Calculated properties

KLiCu2Br4 (space group I222), (001) surface, 12.5 Å film by HSE06 hybrid DFT → computed E_gap 3.67 eV
chlorargyrite (silver chloride) by PBE0@PBE → computed E_gap 3.12 eV; vs observed: band gap 3.33 eV (approximate)
α-tungsten monoboride(100) slab (space group I4₁/amd, No. 141), thickness t = 4.7 Å by HSE06 hybrid DFT → computed E_gap 0.00 eV; vs observed: bulk WB (I41/amd): band gap 0 eV (a metal, no gap)
AlIn₃Ga₂Te₆ (space group Cm, No. 8) by AM05 → computed E_gap 0.00 eV
potassium trifluorostannate(II) (space group R-3, No. 148), (10-11) surface, thickness t = 5.3 Å by HSE06 hybrid DFT → computed E_gap 4.93 eV
TaTi₅In₂ (space group I4/mmm, No. 139) by HSE06 hybrid DFT → computed E_gap 0.00 eV
Mg₂CdZn₂S₅(100) slab (space group I-4m2, No. 119), thickness t = 3.9 Å by r2SCAN+D3(BJ)-ATM → computed E_gap 3.12 eV
RbK₃Na₂As₂(11-20) slab (space group P3m1, No. 156), thickness t = 5.3 Å by r2SCAN+rVV10 → computed E_gap 0.30 eV
YAuSi, (001)-oriented film, ~12 Å thick, indexed on the ordered crystal's axes, outermost Y replaced by La by HSE06 hybrid DFT → computed E_gap 0.00 eV
Hf₂N₂O(100) slab (space group C2/m, No. 12), thickness t = 17.7 Å by HSEsol → computed E_gap 2.99 eV
Ni₂Cu₁₃(010) slab (space group P-1, No. 2), thickness t = 10.7 Å by HISS → computed E_gap 0.00 eV
Ti6In2O (space group Fm-3m) by HSE06 hybrid DFT → computed E_gap 0.34 eV